Formula & Space group & Case & Functional & Remark & Result & experiment \\
\hline
Pb3ZnTe4 & R-3m, rhombohedral & - & HSE06 hybrid DFT & - & calculated band gap 0.3 eV & - \\
Ti5Ru3 & Im-3m, cubic & - & DFT (PBEsol) & - & elastic constant C44 53.65 GPa; largest spin moment on one atom 0.147 μB; Poisson's ratio (Hill average) 0.341; longitudinal speed of sound in a polycrystal 6.106 km/s; transverse speed of sound in a polycrystal 2.997 km/s; elastic Debye temperature 410.9 K & - \\
Ag2HgSiS2Se2 & C2, monoclinic & - & PET-MAD-S 1.6 (machine-learned potential) & - & energy of formation -0.4 eV per atom & - \\
Ca8CuNi3 & Pm, monoclinic & - & r2SCAN meta-GGA & - & lattice constant a 6.019 Å; lattice constant b 4.035 Å; lattice constant c 14.51 Å; density 2.639 g/cm³; mean distance to the nearest neighbour 2.738 Å; β of the conventional cell 90.01 ° & - \\
infinite-layer LaNiO2 & - & +0.8% [001] uniaxial strain & DFT-LDA & - & net moment 0.0 μB per atom & - \\
Al2PAs & Pmn21 & +2.4% uniaxial strain along [010] & DFT (PBEsol) & - & mean electron mass 0.32 electron masses & - \\
Co2Cu5Ni5 & C2/m, monoclinic & - & DFT (PBEsol) & - & density of states within about 0.4 eV of the Fermi level 1.091 states/eV per atom; spin polarisation near the Fermi level -53.15 %; largest spin moment on one atom 1.728 μB & - \\
Ce2GeBr2 & P-3m1 & - & rev-vdW-DF2 & - & density 5.529 g/cm³; mean distance to the nearest neighbour 2.988 Å; lattice constant a 4.233 Å; lattice constant c 9.925 Å; mean distance from the Ce site to its 6 nearest neighbours 2.994 Å & - \\
MgCdZn5O7 & R3m, rhombohedral & under 7.5 GPa pressure & r2SCAN meta-GGA & - & volume 12 Å³ per atom & - \\
Rh & Fm-3m & -2% biaxial strain in the (110) plane & SevenNet-0 (machine-learned potential) & - & volume 14 Å³ per atom & unstrained Rh (Fm-3m): volume 13.75 Å³/atom (diffraction) \\
Fe2Sb3 & R-3c, rhombohedral & - & DFT (PBEsol) & without LO-TO splitting & top optical phonon 278 cm⁻¹ & - \\
bcc Cr & - & -1% (001) biaxial strain & TPSS & - & reflectance at 589 nm 65.01 %; refractive index at 589 nm 4.825; extinction coefficient at 589 nm 4.607; refractive index at 193 nm 0.614; extinction coefficient at 193 nm 2.257 & unstrained Cr (Im-3m): refractive index 3.18 (at 563.5 nm) \\